Computed values

HSE06 run on orthorhombic VZn₃ in Fmmm, orthorhombic finished: calculated electronic band gap = 0.0 eV
HSE06 run on BaCoAsO6 in P312, on the lattice of BaRhAsO6 finished: calculated electronic band gap = 2.0 eV
HSE06 run on orthorhombic AuCa in Cmcm, orthorhombic finished: calculated electronic band gap = 0.0 eV
HSE06 run on SrAg2PbS4 in I222, on the lattice of SrAg2GeS4 finished: calculated electronic band gap = 0.0 eV
PBEsol run on tetragonal CdMg₂Te₄Zn in P4̄m2, tetragonal finished: calculated electronic band gap = 1.4 eV
PBEsol+DMFT run on cubic IrMgNiSc in F4̄3m, cubic finished: calculated electronic band gap = 0.0 eV
DD-RSH-CAM run on ZnSbSe2S in P-1 finished: calculated electronic band gap = 1.1 eV
PBEsol run on monoclinic Al₆As₅Sb in Cm, monoclinic, at the lattice parameters of Ga₆SbAs₅ finished: calculated electronic band gap = 0.0 eV
r²SCAN+D3(BJ) run on monoclinic Al₂GaInSb₄ in Cm, monoclinic finished: calculated electronic band gap = 0.7 eV
HSE06 run on rhombohedral caesium hexafluorobromate in R3̄m, rhombohedral, at the lattice parameters of CsClF₆ finished: calculated electronic band gap = 5.2 eV
TPSS run on trigonal ordered Sn₀.₂₅Ge₀.₁₂₅Si₀.₆₂₅ in P3m1, trigonal, under biaxial strain of -1.6% in the (0001) plane finished: calculated electronic band gap = 0.0 eV
DD-r²SCANH run on trigonal Ge₃P₄ in P31c, trigonal finished: calculated electronic band gap = 1.1 eV
PBEsol run on tetragonal CaGePd₂Si in I4mm, tetragonal finished: calculated electronic band gap = 0.0 eV
HISS run on InGa5As5Sb in P3m1 finished: calculated electronic band gap = 0.7 eV
HSE06 run on trigonal silver aluminium selenide in P3m1, trigonal, +1.5% axial strain in the [11̄00] direction finished: calculated electronic band gap = 1.9 eV [measured: unstrained AgAlSe2 (I-42d): band gap = 2.55 eV]
SCAN run on orthorhombic As₃Cd₂Cs₄Mg₂P in Fmm2, orthorhombic finished: calculated electronic band gap = 0.9 eV